{"compound": "monoclinic HfPtS2Se2", "space_group": "Pm, no. 6", "system": "ε_[010] = -3%, uniaxial", "method": "HSE06@PBE", "calculated lowest direct bandgap [eV]": 1.069}
{"compound": "stishovite (SiO2)", "space_group": "P42/mnm", "experimental value": "optical gap = 8.75 eV (single crystal, 290 K, optical absorption threshold)", "method": "WC", "calculated lowest direct bandgap [eV]": 5.334}
{"compound": "hexagonal Li8TiO6", "space_group": "P63cm, no. 185", "method": "DFT (LDA)", "calculated lowest direct bandgap [eV]": 4.314}
{"compound": "rhombohedral Zn2PBr", "space_group": "R3m, no. 160", "system": "constrained to the Zn2AsBr lattice", "method": "HSEsol", "calculated lowest direct bandgap [eV]": 0.750}
{"compound": "orthorhombic AgCd2AlS4", "space_group": "Pmn21, no. 31", "system": "under biaxial strain of +3% in the (001) plane", "method": "HSE06@PBE", "calculated lowest direct bandgap [eV]": 2.558}
{"compound": "ZrSnO4", "space_group": "C2", "system": "+1.5% biaxial strain in the (001) plane", "method": "HSE06@PBE", "calculated lowest direct bandgap [eV]": 4.279}
{"compound": "Al2NP", "space_group": "P3m1", "method": "DFT-HSE06", "calculated lowest direct bandgap [eV]": 0.352}
{"compound": "trigonal InAl3N4", "space_group": "P3m1, no. 156", "method": "HSE06@PBE", "calculated lowest direct bandgap [eV]": 2.334}